Compound  Symmetry  System  Functional  Remark  Computed band gap [eV]  experimental value
Nb3Co  Pm-3n  on the lattice of Nb3Rh  LDA  -  0.0  -
SnGe3O4  Pm, #6  -  GW (G₀W₀@PBEsol)  -  1.5  -
Li2Ga2Se3Te  C2, #5  biaxially strained by +2% in the (010) plane, cell otherwise fixed  optB88-vdW  -  1.8  -
lithium indium telluride  P-3m1, #164  +1.5% strain applied along the [11-20] axis  MS1  -  0.4  unstrained LiInTe2 (tetragonal, I-42d): band gap = 1.5 eV (direct)
Pt4AgTiCu4  Pmmm, #47  biaxially strained by -4.5% in the (100) plane  HSE06  -  0.0  -
C3Si2  I41/amd  -  HSE06  -  0.0  -
GeBiTe3  R-3  -  DD-r²SCANH  -  0.9  -
Rb3K3Hg3Te2Se  Imm2, #44  pressurized to 2 GPa  M08-HX  -  4.5  -
NiCuAl2  R3m, #160  -  HSE06  -  0.0  -
Y2Co2RhSi  C2/m, #12  -  HSE06  -  0.0  -
molybdenum  Im-3m, #229  biaxially strained by +1.6% in the (111) plane  OFR2  -  0.0  unstrained Mo (Im-3m): band gap = 0 eV (a metal, no gap)
Cu4Zr2Se5S  Cm, #8  -  HSE06  -  1.2  -
tin monoselenide  P3m1, #156  biaxially strained by -2.4% in the (0001) plane  r²SCAN+rVV10  -  0.0  unstrained SnSe (Pnma): band gap = 0.9 eV (indirect)
Zr3Mo  Immm, #71  -  PBEsol+SOC  -  0.0  -
Y2CN2O2  P63/mmc  -  DD-RSH-CAM  -  6.3  -
B20 ruthenium monosilicide  -  biaxially strained by +2.25% in the (001) plane, cell otherwise fixed  HSE06  -  0.7  unstrained RuSi (P213): band gap = 0.26 eV (electrical transport)
CdZnS2  P63mc  -  WC  -  1.3  -
SnSO  P2_12_12, #18  -  LDA  -  0.0  -
Rb5NaH6  P-62m, #189  -  RS-DDH  -  5.0  -
ditungsten boride  I4/mcm, #140  biaxially strained by +1.5% in the (110) plane, cell otherwise fixed  HSE06  -  0.0  unstrained W2B (I4/mcm): band gap = 0 eV (a metal, no gap)
delafossite InCuO2  R-3m, #166  -  HSE06  -  1.7  -
ZnAsS3  C2/m, #12  biaxially strained by +1.5% in the (001) plane  HSE06+D3  -  2.6  -
CuAuSn  P4/nmm, #129  -  HSE06  -  0.0  -
PdCd  Pnma, #62  -  SG4  -  0.0  -
Ni2Ga2Sn  P-3m1, #164  -  SCAN+rVV10  -  0.0  -
TaHfS3Se  P3m1, #156  -  HSE06  -  0.0  -
cristobalite-type PNO  I2_12_12_1, #24  +0.8% strain applied along the [100] axis  HSE06  -  6.8  -
CdAlSiN3  P2_1, #4  -  HSEsol  -  3.4  -
3R-molybdenum disulphide  R3m, #160  -  HSE06+D3(BJ)  -  1.3  -
15R-ZnS  R3m  +1.5% biaxial strain in the (0001) plane  r²SCAN  doubtful: a label or description may not fit the structure that was computed  2.7  unstrained ZnS (zinc-blende, F-43m): band gap = 3.67 eV (298 K, direct, optical absorption)
In4AlSb3P2  Cm  +0.5% biaxial strain in the (001) plane  PBEsol  doubtful: the gap is so narrow that the bands may be crossed or inverted  0.0  -
LuSbO4  P2/c, #13  in the unit cell of LuBiO4  ωB97X  -  8.5  -